First-principles data

We ran r2SCAN on ThO2 in Pnma and found that its calculated E_gap is 4.02 eV. When ThO2 (fluorite (cubic), Fm-3m) is measured, the band gap is 5.4 eV (single crystal, spectroscopic ellipsometry). When C13H17ClN4O in P-1 is calculated with HSE06, the calculated E_gap is 3.53 eV. When Y3CoSi3 in C2/m is calculated with HSE06, the calculated E_gap is 0.00 eV. When TlAgBaCl6 in P312 is calculated with HSE06, the calculated E_gap is 2.40 eV.